First-principles data

Task: estimate the DFT-r2SCAN result for rutile-type IrO2.
Answer: mean on site force constant (Ir) 668 N/m and mean on site force constant (O) 316 N/m

Q: What does DFT-r2SCAN give for α-P3N5 in C2/c?
A: The formation energy is -0.42 eV/atom.
Measurements on P3N5 (phase not stated) find a formation enthalpy of -71.4 kcal/mol (298 K).

Task: estimate the DFT-r2SCAN result for langasite-type Ba3Ga2Ge4O14.
Answer: rms displacement along one axis at 298 K (Ba) 0.083 Å, rms displacement along one axis at 298 K (Ga) 0.075 Å, rms displacement along one axis at 298 K (Ge) 0.065 Å and rms displacement along one axis at 298 K (O) 0.091 Å

Task: estimate the r²SCAN+rVV10 result for Lu2CCl2 in R-3m.
Answer: vibrational free energy (50 K) 41 meV/atom, vibrational free energy (100 K) 38 meV/atom, vibrational free energy (200 K) 22 meV/atom, vibrational free energy (298 K) -3 meV/atom, vibrational free energy (600 K) -123 meV/atom and vibrational free energy (1000 K) -339 meV/atom

Task: estimate the r²SCAN+SOC result for holes in TiRuIrGa in F-43m (remark: The undoped crystal's own electrons and holes change the coefficient by 10 μV/K or more up to 10¹⁹ per cm³ at 300 K, up to 10²⁰ at 600 K and up to 10²⁰ at 900 K, and the second set's often at heavier doping and lower temperature too. Those values hang on the gap, and on giving electrons and holes the same relaxation time. HSE06 gives these bands a gap of 0.52 eV).
Answer: highest power factor over relaxation time (300 K) 5.2 ×10¹⁰ W/(m K² s), highest power factor over relaxation time (600 K) 15 ×10¹⁰ W/(m K² s) and highest power factor over relaxation time (900 K) 25 ×10¹⁰ W/(m K² s)

Task: estimate the DFT-r2SCAN result for BaIr2In9 in P6/mmm.
Answer: rms displacement along one axis at 298 K (Ba) 0.173 Å, rms displacement along one axis at 298 K (Ir) 0.078 Å and rms displacement along one axis at 298 K (In) 0.112 Å

Task: estimate the DFT-r2SCAN result for Na2TiO3 in C2/c.
Answer: rms displacement at 298 K (O, a) 0.082 Å, rms displacement at 298 K (O, b) 0.100 Å and rms displacement at 298 K (O, c) 0.086 Å

Q: What does DFT-r2SCAN give for ZnO in R3m (remark: without LO-TO splitting)?
A: The highest zone-center phonon frequency is 557 cm-1.
In experiments on ZnO (P63mc), the highest zone-centre phonon is 552 cm⁻¹ (the silent B1 mode, at 10 K, by inelastic neutron scattering, on a single crystal).

Q: What does r²SCAN+rVV10 give for Th3Sb4 in I-43d?
A: The mean on site force constant (Th) is 121 N/m and the mean on site force constant (Sb) is 106 N/m.

Task: estimate the DFT-r2SCAN result for CaPdF6 in P-31c.
Answer: strongest infrared line 582 cm-1, strongest infrared line's intensity 534 km/mol, total infrared intensity 2057 km/mol and highest polar longitudinal frequency 663 cm-1

Q: What does DFT-r2SCAN give for Sr2IrPt3Al4 in P-4m2?
A: The phonon-limited resistivity at 300 K is 23.0 μΩ cm.

Q: What does DFT-r2SCAN give for Sr2CuO2Cl in R-3m (remark: without LO-TO splitting)?
A: The highest zone-center phonon frequency is 647 cm-1.